DFT results

| Formula | Symmetry | System | Theory | Remark | Result | observed |
|---|---|---|---|---|---|---|
| AuGeSb | F-43m | +3% uniaxial strain along [110], other dimensions held | r²SCAN | - | mean distance to the closest neighbouring atom 2.835 Å; shortest center-to-vertex distance in the Au coordination polyhedron 2.827 Å; longest Au–neighbour distance in the first coordination sphere 2.901 Å | - |
| RbSrSb | P63/mmc | in the unit cell of KSrSb | r²SCAN | - | Hill-averaged shear modulus G_H 20.85 GPa; modulus of elasticity (Hill average) 51.25 GPa; elastic tensor component C11 63.58 GPa; elastic tensor component C12 24.43 GPa; elastic tensor component C13 17.70 GPa | - |
| MnNbZn6 | P4/mmm | - | r²SCAN+rVV10 | - | E_f -0.1 eV atom⁻¹ | - |
| HfPt2Se6 | C2/m | - | rev-vdW-DF2 | - | theoretical VBM–CBM gap 0.3 eV | - |
| inverse spinel dimagnesium titanate | Imma | (001) in-plane biaxial strain of -1.5% | B3LYP | - | theoretical minimum vertical band gap 4.508 eV | - |
| FeCoPt2 | Pmmm | - | GGA-PBEsol | - | cell parameter a 2.674 Å; unit-cell edge length b 3.685 Å; lattice parameter c 5.356 Å; mass per unit volume 15.89 g cm⁻³; mean distance to the closest neighbouring atom 2.638 Å | - |
| Ni4Pt4Cu | I4/mmm | - | EAM (force field) | - | cell volume per atom 12 Å^3/atom | - |
| BaSr2CaS4 | Cmmm | (001) in-plane biaxial strain of -3% | MS0 | - | harmonic average of the effective mass of holes over crystal directions 0.602 m₀; strain energy per atom 18.09 meV per atom; mean biaxial stress (tension positive) -3.474 GPa | - |
| TiNiAl4 | I212121 | - | r²SCAN+rVV10 | doubtful: it includes the strain energy of another functional's geometry | E_f -0.3 eV atom⁻¹ | - |
| BeGa2Te4 | I-4 | (001) in-plane biaxial strain of +1% | HLE17 | - | harmonic average of the effective mass of holes over crystal directions 0.329 m₀ | - |
| Kr | Fm-3m | at 4 GPa | LDA | - | cell volume per atom 29 Å^3/atom | - |
| HfZrTiS6 | Cm | - | r²SCAN+D3(BJ) | - | cell parameter a 13.15 Å; unit-cell edge length b 3.571 Å; lattice parameter c 8.482 Å; mass per unit volume 4.405 g cm⁻³; mean distance to the closest neighbouring atom 2.479 Å; conventional-cell β 105.2 deg | - |
| Hf | Pm-3n | - | OFR2 | - | theoretical VBM–CBM gap 0.0 eV | Hf (P63/mmc): band gap = 0 eV (a metal, no gap) |
| ScCu2O4 | I41/a | - | SevenNet-l3i5 (machine-learned potential) | - | E_f -1.6 eV atom⁻¹ | - |
| TaHf2SSe5 | Cm | - | optB88-vdW | doubtful: it includes the strain energy of another functional's geometry | E_f -1.3 eV atom⁻¹ | - |
| Na2PbHfSe4 | P2/m | - | r²SCAN | - | harmonic average of the effective mass of holes over crystal directions 0.406 m₀ | - |
| KO3I | P21/m | - | GGA-PBEsol | - | mass per unit volume 3.764 g cm⁻³; mean distance to the closest neighbouring atom 2.020 Å; cell parameter a 4.306 Å; unit-cell edge length b 6.375 Å; lattice parameter c 7.189 Å; conventional-cell β 106.9 deg | density = 3.89 g/cm³ (monoclinic) |
| Cu2Ag7 | P-31m | under 6 GPa | HSE06 | - | theoretical VBM–CBM gap 0.0 eV | - |
| AuCu2GeTe4 | Fmm2 | - | GGA-PBEsol | - | cell volume per atom 27 Å^3/atom | - |
| FeCo3Pd3 | Imm2 | under 12 GPa | LDA | - | density of states within about 0.2 eV of the Fermi energy 0.835 states/eV per atom; spin polarization P close to the Fermi level -60.53 %; maximum spin magnetic moment on a single atom 2.758 Bohr magnetons | - |
| trichromium dicarbide | Cmcm | -1.2% uniaxial strain parallel to [010] | LDA | - | density of states within about 0.2 eV of the Fermi energy 0.737 states/eV per atom | - |
| LaOsAl4 | Pmma | (010) in-plane biaxial strain of +2.4% | r²SCAN | - | cell parameter a 8.002 Å; unit-cell edge length b 4.123 Å; lattice parameter c 7.269 Å; mass per unit volume 6.052 g cm⁻³; mean distance to the closest neighbouring atom 2.645 Å; shortest center-to-vertex distance in the Os coordination polyhedron 2.418 Å | - |
| LiNbIrAl | P-42m | - | PET-OMat-S (machine-learned potential) | - | Hill-averaged shear modulus G_H 79.07 GPa; modulus of elasticity (Hill average) 202.8 GPa; Γ-point frequency of the computational cell's topmost phonon branch 470.2 cm⁻¹; relative energy E_rel (reference: F-43m ordering) 133.4 meV per atom; Voigt-Reuss-Hill Poisson ratio ν_VRH 0.282; longitudinal wave velocity of the polycrystalline aggregate 5.426 km/s | - |
| Rb2HfClBr5 | I4mm | - | GGA-PBEsol | - | E_f -1.8 eV atom⁻¹ | - |
| RuSe4 | C2/m | (001) plane strained biaxially by +3%, remaining dimensions unchanged | OFR2 | - | density of states within about 0.2 eV of the Fermi energy 0.308 states/eV per atom | - |
| dicobalt boride | Fddd | ferromagnetic (100) sheets with alternating magnetization | GGA-PBEsol | - | cell volume per atom 8 Å^3/atom | Co2B (I4/mcm): volume = 8.85 Å³/atom (diffraction) |
| Cd2Hg2SeTe3 | Amm2 | - | GGA-PBEsol | - | cell volume per atom 33 Å^3/atom | - |
| Mg3WN4 | C2/m | (001) in-plane biaxial strain of +1% | MACE-MPA-0 (machine-learned potential) | - | strain energy per atom 0.912 meV per atom; mean biaxial stress (tension positive) 1.137 GPa | - |
| Cu2VGaO4 | P-6m2 | - | GGA-PBEsol | - | E_f -1.5 eV atom⁻¹ | - |
| Y4AlS3 | I4/mmm | - | HSE06 | - | theoretical VBM–CBM gap 0.0 eV | - |
| NaBaHgBi | F-43m | - | HSE06 | - | cell volume per atom 34 Å^3/atom | - |
| Zr2TiMoSi4 | Pm | - | MACE-MPA-0 (machine-learned potential) | - | E_f -0.7 eV atom⁻¹ | - |